Computed values

- Al4P3As (space group Amm2): GGA-PBE bulk modulus K 79 GPa
- rock-salt indium nitride (space group Fm-3m): GGA-PBEsol (remark: without LO-TO splitting) top zone-centre optical mode 277 cm⁻¹; vs experiment: InN (F-43m): highest zone-centre phonon = 457 cm⁻¹ (film, Raman scattering)